DFT results

[GGA-PBE] Fe9Pt2Ge (space group Cmmm), -1% uniaxial strain along [100]: DOS within ~0.4 eV of EF = 0.967 states/eV per atom, spin polarization around the Fermi energy = -39.42 %, largest atomic spin magnetic moment = 2.645 μB, elastic strain energy = 0.695 meV/atom, uniaxial tensile stress (negative in compression) = -1.780 GPa
[revTPSS] orthorhombic MoAl (space group Cmmm): DOS within ~0.2 eV of EF = 0.549 states/eV per atom, Fermi velocity averaged over the Fermi surface = 6.203 10⁵ m/s
[GGA-PBE] AlN: volume per atom = 10.6 A^3/atom; vs measured: volume 10.43 Å³/atom (diffraction)
[RPBE] tetragonal Ti3MoRuCo (space group P4mm), -0.5% biaxial strain parallel to (001): magnetization M = 0.06 Bohr magnetons per atom
[MACE-MPA-0 (machine-learned potential)] Zn2AsBr (space group R-3m): ΔEf = -0.28 eV atom⁻¹
[PET-OMAD-S (machine-learned potential)] trigonal CaMg2Bi2 (space group P-3m1), +0.5% biaxial strain parallel to (0001) (remark: without LO-TO splitting): highest-frequency Γ mode without LO–TO splitting = 229 1/cm
[vdW-DF-cx] tetragonal WSiC2 (space group P-4m2): DOS(EF) = 0.683 states/eV per atom, Fermi velocity averaged over the Fermi surface = 4.144 10⁵ m/s
[r²SCAN] 4H-SiC, initial structure: P63mc, variant 1: volume per atom = 10.3 A^3/atom; vs measured: SiC (R3m): volume 10.33 Å³/atom (diffraction)